Simulation summary

crystal, symmetry, system, theory, remark, static k value, observed
cubic barium calcium iron hydride BaCaFeH6, "F-43m, no. 216", -, DFT-PBEsol, doubtful, 15.0, -
tetragonal gamma-lithium metaaluminate, -, "(001) biaxial strain, ε = +0.8%", DFT-PBEsol, -, 6.2, -
HfPN3, Amm2, -, DFT-PBEsol, doubtful, 13.2, -
wurtzite zinc telluride, -, -, DFT-PBE, doubtful, 11.6, "ZnTe (zincblende, F-43m): static permittivity 9.86 (infrared lattice spectra)"
tetragonal sodium magnesium arsenide NaMgAs, "P4/nmm, no. 129", -, DFT-PBE, doubtful, 18.7, -
zinc(II) oxide, -, -, DFT (LDA), doubtful, 9.7, static permittivity 8.33
ZrGeO4, Cmmm, -, DFT-PBEsol, -, 24.4, -
hexagonal KSrCO3F, "P-6m2, no. 187", uniaxially strained by +1.5% along [0001], PBE+D3(BJ)-ATM, -, 10.4, -
matlockite-type BaFI, P4/nmm, "-2.25% uniaxial strain along [110], other dimensions held", DFT (r2SCAN), -, 8.7, unstrained BaFI (P4/nmm): static permittivity 8.8
trigonal Al3P2As, "P3m1, no. 156", -, DFT-PBE, -, 10.8, -
hexagonal ordered W0.5Mo0.5SSe, "P-6m2, no. 187", uniaxially strained by +1% along [1-100], PBE+D3(BJ), doubtful, 13.3, -
hexagonal CsBa2AsBr2, "P-6m2, no. 187", "(0001) biaxial strain, ε = +0.75%", DFT-PBE, doubtful, 13.1, -
tetragonal hafnium germanate, "I41/a, no. 88", -, DFT-PBEsol, -, 17.6, -
rhombohedral ordered LiTa0.5Nb0.5O3, "R3, no. 146", at a pressure of 6 GPa, DFT-PBEsol, -, 36.6, -
trigonal scandium gallium nitride Sc2GaN3, "P-3m1, no. 164", "(0001) biaxial strain, ε = +1%", DFT-PBEsol, -, 49.0, -
ZrCoBi, F-43m, "+1.5% uniaxial strain along [110], other dimensions held", DFT-PBEsol, -, 29.9, -
trigonal ordered Sc0.5In0.25Al0.25N, "P3m1, no. 156", -, DFT-PBEsol, -, 12.8, -
wurtzite aluminum arsenide, "P63mc, no. 186", -, DFT-PBE, -, 11.5, "AlAs (zincblende, F-43m): static permittivity 10 (low frequency)"
spinel germanium(IV) nitride, -, -, DFT-PBE, -, 16.3, "Ge3N4 (amorphous): static permittivity 8 (film, vapor deposited, average over growth temperatures)"
rhombohedral ordered InAl0.5Ga0.5O3, "R3, no. 146", "(0001) biaxial strain, ε = -3%", DFT-PBE, -, 13.1, -
cubic Al3BN4, "P-43m, no. 215", "(001) biaxial strain, ε = +3.6%", DFT-PBEsol, -, 10.6, -
GaP, R-3m, -, DFT (LDA), doubtful, 13.6, GaP (F-43m): static permittivity 11.2 (300 K)
tetragonal potassium hydrogen fluoride, -, uniaxially strained by -1.5% along [110], DFT-PBEsol, -, 5.9, -
cubic ordered Cd0.25Zn0.75Se, "P-43m, no. 215", -, DFT-PBEsol, doubtful, 11.0, -
WMoS4, P-6m2, -3% biaxial strain in the (0001) plane, PBE+D3(BJ), -, 12.2, -
Na3Cl2Br, I4/mmm, "+3% biaxial strain in the (110) plane, other dimensions held", DFT-PBEsol, -, 7.9, -
AlBN2, P3m1, -, DFT-PBEsol, -, 10.3, -
B1 strontium telluride, -, "(111) biaxial strain, ε = -1.2%", DFT-PBEsol, -, 11.3, -
KBr, Pm-3m, -, DFT-PBEsol, -, 8.6, "KBr (phase not stated): static permittivity 4.9 (single crystal, 298 K, 1 kHz to 10 GHz)"
Cu2ScAlO4, C2/m, -, DFT-PBE, -, 12.3, -
trigonal barium potassium sulfide BaK2S2, "P-3m1, no. 164", -, DFT-PBEsol, -, 10.2, -
ScGa2AlSe6, R3, -, DFT-PBEsol, doubtful, 29.8, -